Computed values

When Rb3PtO4 [I4/mmm] is calculated with r2SCAN meta-GGA, the maximum on-site magnetic moment is 0.81 μB, the spontaneous magnetization is 0.00 T and the FM stabilisation energy against the most favourable competing order is -8 meV per magnetic atom.
When Li₂NiW₂O₈ [P-1] is calculated with r²SCAN+U, the maximum on-site magnetic moment is 1.71 μB, the spontaneous magnetization is 0.00 T and the FM stabilisation energy against the most favourable competing order is -4 meV per magnetic atom. Experiment gives it an ordered moment of 1.8 μB (for Ni, at 1.5 K, by neutron diffraction, on a powder).
When TiMo(PO₄)₃ [R3c] is calculated with r2SCAN meta-GGA (remark: the magnetic order is undecided), the maximum on-site magnetic moment is 0.53 μB, the spontaneous magnetization is 0.05 T and the FM stabilisation energy against the most favourable competing order is 0.0 meV per magnetic atom.
When Y₃N₂ [R-3m] is calculated with r2SCAN meta-GGA (remark: the magnetic order is undecided), the maximum on-site magnetic moment is 0.10 μB, the spontaneous magnetization is 0.02 T and the FM stabilisation energy against the most favourable competing order is 2 meV per magnetic atom.
We ran r2SCAN meta-GGA on CoNi7 [Fm-3m] and found that its maximum on-site magnetic moment is 1.96 μB, its spontaneous magnetization is 0.95 T and its spin polarization ratio at the Fermi energy (absolute value) is 72 %.
When In₃VO₆ [Ia-3] is calculated with r²SCAN+U, the maximum on-site magnetic moment is 1.59 μB, the spontaneous magnetization is 0.00 T and the FM stabilisation energy against the most favourable competing order is -2 meV per magnetic atom.
When BiNiO₃ [P2₁/c] is calculated with r²SCAN+rVV10 (remark: the magnetic order is undecided), the maximum on-site magnetic moment is 1.36 μB, the spontaneous magnetization is 0.21 T, the spin polarization ratio at the Fermi energy (absolute value) is 24 % and the FM stabilisation energy against the most favourable competing order is 3 meV per magnetic atom. In experiments on BiNiO3 (P-1), the ordered moment is 1.76 μB (for Ni, 5 K, neutron powder diffraction).
When Ni₁₂Ga₃Sn [Im-3m] is calculated with r2SCAN meta-GGA, the maximum on-site magnetic moment is 0.33 μB, the spontaneous magnetization is 0.21 T, the spin polarization ratio at the Fermi energy (absolute value) is 66 % and the FM stabilisation energy against the most favourable competing order is 21 meV per magnetic atom.
We ran r²SCAN+U on MnGa(BO3)2 [P-1] and found that its maximum on-site magnetic moment is 3.42 μB, its spontaneous magnetization is 0.00 T and its FM stabilisation energy against the most favourable competing order is -2 meV per magnetic atom.
When Sr₂NiTaO₆ [I4/m] is calculated with r2SCAN meta-GGA (remark: the magnetic order is undecided), the maximum on-site magnetic moment is 0.91 μB, the spontaneous magnetization is 0.10 T, the spin polarization ratio at the Fermi energy (absolute value) is 100 % and the FM stabilisation energy against the most favourable competing order is 0.0 meV per magnetic atom.
We ran r²SCAN+U on quadruple perovskite SrCu₃Ti₄O₁₂ and found that its maximum on-site magnetic moment is 0.69 μB, its spontaneous magnetization is 0.00 T and its FM stabilisation energy against the most favourable competing order is -3 meV per magnetic atom.
When monoclinic Cr3Se4 [C2/m] is calculated with r2SCAN meta-GGA, the maximum on-site magnetic moment is 3.39 μB, the spontaneous magnetization is 0.83 T, the spin polarization ratio at the Fermi energy (absolute value) is 100 % and the FM stabilisation energy against the most favourable competing order is 22 meV per magnetic atom. In the lab, Cr3Se4 (C2/m) shows an ordered moment of 4 μB (for Cr, 4.2 K, Cr I site).